Simulation summary

## YAlN2 in P-4m2, tetragonal
MACE-MPA-0+D3(BJ) (machine-learned potential) results
remark: without LO-TO splitting
highest phonon wavenumber at q = 0 (without LO–TO splitting): 585 cm⁻¹

## PtS2 in P-3m1, trigonal
rev-vdW-DF2 results
remark: without LO-TO splitting
highest phonon wavenumber at q = 0 (without LO–TO splitting): 341 cm⁻¹
experiment: PtS2 (P-3m1): highest zone-centre phonon = 343 cm⁻¹ (film, Raman)

## HgZnS2 in R3m, rhombohedral, +1% equibiaxial strain in (0001)
LDA results
remark: without LO-TO splitting
highest phonon wavenumber at q = 0 (without LO–TO splitting): 337 cm⁻¹

## HfZrN2 in P4mm
PET-MAD-S 1.6 (machine-learned potential) results
remark: without LO-TO splitting
highest phonon wavenumber at q = 0 (without LO–TO splitting): 506 cm⁻¹

## Mg4S2SeTe in P3m1
PBE results
remark: without LO-TO splitting
highest phonon wavenumber at q = 0 (without LO–TO splitting): 352 cm⁻¹

## WGe2 in I4/mmm, tetragonal
PBEsol results
remark: without LO-TO splitting
highest phonon wavenumber at q = 0 (without LO–TO splitting): 269 cm⁻¹

## 4H-ZnS in P63mc, hexagonal, (0001) plane strained biaxially by +3.6%, remaining dimensions unchanged
PBE results
remark: without LO-TO splitting
highest phonon wavenumber at q = 0 (without LO–TO splitting): 305 cm⁻¹
experiment: unstrained ZnS (F-43m): highest zone-centre phonon = 278 cm⁻¹ (at 16 K, by Raman scattering)

## CdHfO3 in R3c, on the lattice of ZnHfO3
PBEsol results
remark: without LO-TO splitting
highest phonon wavenumber at q = 0 (without LO–TO splitting): 884 cm⁻¹